crystal  space group  functional  V/N [Å³/atom]  experimental value
Li4Ba2Cd4Si3Ge  No. 8  PET-OMat-S (machine-learned potential)  22.8  -
La2Pd3Zn6  P-62m  DFT (PBEsol)  18.5  -
Np2AsP  No. 123  MACE-MPA-0 (machine-learned potential)  20.3  -
AgGaTe2  No. 14  PET-OMat-S+D3(BJ) (machine-learned potential)  29.2  AgGaTe2 (I-42d): volume 29.51 Å³/atom (diffraction)
Li2BaMg2Si2  No. 166  DFT (PBEsol)  21.9  volume 22.52 Å³/atom (293 K, diffraction)
BaSr2Au3O6  C2/m  r2SCAN meta-GGA  20.9  -
Rb2KTcO4  No. 82  DFT (PBEsol)  19.9  -
TiPtSe3Te  No. 8  r²SCAN+D3(BJ)  23.4  -
AlSiO3  No. 162  DFT (PBEsol)  10.8  -
UIrSi3  No. 107  r2SCAN meta-GGA  17.1  -
MnCo3Al2  No. 123  PET-OMat-S (machine-learned potential)  11.6  -
NaLi7  No. 229  DFT (PBEsol)  22.3  -